We ran r2SCAN0 on cubic MgS2 (space group Pa-3, #205) (+2% biaxial strain in the (001) plane) and found that its calculated band gap is 4.54 eV. We ran HSE on orthorhombic Ag2ZnIn (space group Cmmm, #65) and found that its calculated band gap is 0.00 eV. When tetragonal LaScPt2Zn (space group I-4m2, #119) is calculated with rMS-RPBEl, the volume is 20.9 Å³/atom. We ran r²SCAN on Au7Rh (space group Fm-3m) (on the lattice of Ir7Rh) and found that its mean distance to the nearest neighbour is 2.714 Å and its mean distance from the Au site to its 12 nearest neighbours is 2.714 Å. We ran GGA-PBEsol on tetragonal Ru4RhAl5 (space group P4/m, #83) and found that its formation energy is -0.74 eV/atom. We ran PET-OMAD-S (machine-learned potential) on tetragonal WO3 (space group P4/ncc) and found that its volume is 13.7 Å³/atom. When WO3 (P4/ncc) is measured, the volume is 13.74 Å³/atom (diffraction). When hexagonal Sc3O (space group P63/mcm, #193) is calculated with GGA-PBEsol (remark: without LO-TO splitting), the highest zone-center phonon frequency is 551 cm-1. We ran r²SCAN on SiGe (space group Amm2) (+3% shear strain between [100] and [001]) and found that its energy relative to the unstrained cell is 4.519 meV/atom and its shear stress is 2.260 GPa.